{"compound": "V2WFe", "space_group": "Fm-3m", "method": "r²SCAN", "average DOS within approximately ±0.2 eV of the Fermi level [states/eV per atom]": 0.392, "polycrystalline shear modulus in the Voigt-Reuss-Hill approximation [GPa]": 121.6, "Hill Young's modulus EH [GPa]": 313.9, "second-order elastic constant C11 [GPa]": 473.5, "second-order elastic constant C12 [GPa]": 138.9, "second-order elastic constant C44 [GPa]": 97.98}
{"compound": "ScBiSe3", "space_group": "P21/m", "method": "SevenNet-l3i5 (machine-learned potential)", "bulk modulus B [GPa]": 30}
{"compound": "TaW2Mo8", "space_group": "C2/m", "method": "r²SCAN", "unit-cell parameter a [Å]": 13.04, "cell length b [Å]": 4.478, "cell length c [Å]": 6.900, "calculated density [g/cc]": 12.52, "nearest-neighbor distance averaged over all atoms [Å]": 2.721, "cell angle beta (conventional cell) [degrees]": 120.0}
{"compound": "CuHg2AlTe4", "space_group": "Pmn21", "system": "-3% uniaxial strain parallel to [100]", "method": "r²SCAN", "median photon energy of the optical transitions [eV]": 3.549, "E_strain [meV/atom]": 4.801, "σ (uniaxial, tension positive) [GPa]": -1.649}
{"compound": "BaTaNO2", "space_group": "Imma", "method": "r²SCAN", "formation energy per atom [eV/atom]": -2.7}
{"compound": "Nb5V2", "space_group": "I4/mmm", "system": "-1.2% biaxial strain parallel to (001)", "method": "PBEsol", "remark": "doubtful: the average over energy may be far from the value at the Fermi level itself, and can even change the other way", "average DOS within approximately ±0.2 eV of the Fermi level [states/eV per atom]": 1.477}
{"compound": "Y5ScFe2O2", "space_group": "Amm2", "system": "at the lattice parameters of Y5ScGa2O2", "method": "PBEsol", "remark": "doubtful", "net spin moment [Bohr magnetons per atom]": 0.0}
{"compound": "CdSnTe2", "space_group": "P4/mmm", "method": "GAM", "second-order elastic constant C13 [GPa]": 16.84, "second-order elastic constant C33 [GPa]": 59.34, "second-order elastic constant C44 [GPa]": 15.27, "VRH Poisson's ratio": 0.264, "vL (polycrystal) [km/s]": 3.011, "polycrystalline shear wave velocity [km/s]": 1.705}
{"compound": "Ti2NiPt", "space_group": "Pmm2", "system": "under an applied pressure of 2 GPa", "method": "PBEsol", "calculated band gap [eV]": 0.0}
{"compound": "CsGaCdCl6", "space_group": "P312", "method": "PBEsol", "polycrystalline shear modulus in the Voigt-Reuss-Hill approximation [GPa]": 6.61, "Hill Young's modulus EH [GPa]": 17.72, "second-order elastic constant C11 [GPa]": 34.14, "second-order elastic constant C12 [GPa]": 18.36, "second-order elastic constant C13 [GPa]": 11.99}
{"compound": "C10H6Br2AgI4N2", "space_group": "P-1", "system": "under an applied pressure of 1 GPa", "method": "r²SCAN+D3(BJ)", "V/N [Å³ per atom]": 17}
{"compound": "C18H10Cl2O2S2", "space_group": "P-1", "system": "under an applied pressure of 4.5 GPa", "method": "evGW0@r²SCAN", "calculated band gap [eV]": 2.7, "observed": "C18H10Cl2O2S2 (P-1) at ambient pressure: optical gap = 2.08 eV (295 K, optical spectroscopy)"}